Calculated properties

Formula, Space group, System, Functional, Remark, Result, expt.
Ni₂Co₂PtFe₂, "C2/m, no. 12", lattice parameters set to Fe₂PtPd₂Ni₂ values, PBEsol, -, mean nearest-neighbour distance 2.498 Å; mean bond length between the Co site and its 12 nearest neighbours 2.616 Å, -
alpha-elemental tin, -, +1.5% shear deformation between [001] and [110], OFR2, -, calculated band gap 0.00 eV, unstrained Sn (Fd-3m): band gap = 0 eV (at an unstated temperature)
Fe₃CrNb₄, "P4/mmm, no. 123", -, PBEsol, -, ρ_calc 8.762 g/cm3; mean nearest-neighbour distance 2.624 Å; lattice parameter a 3.040 Å; c-axis length 12.12 Å; mean bond length between the Nb site and its 8 nearest neighbours 2.630 Å, -
Ni₅Co, "Amm2, no. 38", -, HSE06, -, magnetic moment per atom 0.98 μB/atom, -
TiZr₂S₄Se₂, "P3m1, no. 156", "+3% uniaxial deformation along [112̄0], cell otherwise fixed", LAK, -, calculated minimum vertical band gap 0.326 eV, -
C₁₂H₁₂N₂Te₂, "P1̄, no. 2", under an applied pressure of 8 GPa, r²SCAN+D3(BJ), without LO-TO splitting, highest phonon wavenumber at q = 0 (without LO–TO splitting) 3303 1/cm, -
scandium sesquioxide (Sc₂O₃), "C2/m, no. 12", -, r2SCAN, -, electron effective mass m* 2.57 m0, -
AlPtCoTi, "F4̄3m, no. 216", "+2.4% uniaxial deformation along [001], cell otherwise fixed", PBEsol, -, mean density of states in a window of roughly ±0.2 eV centred on E_F 0.761 states/eV per atom; avg. Fermi velocity v_F 2.258 10⁵ m/s; spin polarization near the Fermi level -6.43 %; maximum local spin moment 1.245 Bohr magnetons; magnetocrystalline anisotropy energy (positive for an easy axis) -0.063 meV/atom; K_MCA (> 0 for an easy axis) -0.720 MJ/m³, -
TiNiAl2, P4/mmm, -, r²SCAN+rVV10, -, mean density of states in a window of roughly ±0.2 eV centred on E_F 0.452 states/eV per atom; avg. Fermi velocity v_F 4.362 10⁵ m/s, -
In₈Cu₂AuAg, "I4/mmm, no. 139", -, PET-OMat-S (machine-learned potential), -, volume per atom 23.4 Å^3/atom, -
BiO2, I41/amd, -, r2SCAN, -, bulk modulus K 114 GPa, -
Sn₄Pd, "Ccce, no. 68", "ε_[100] = +2%, uniaxial", vdW-DF-C09, doubtful, mean density of states in a window of roughly ±0.2 eV centred on E_F 0.401 states/eV per atom, -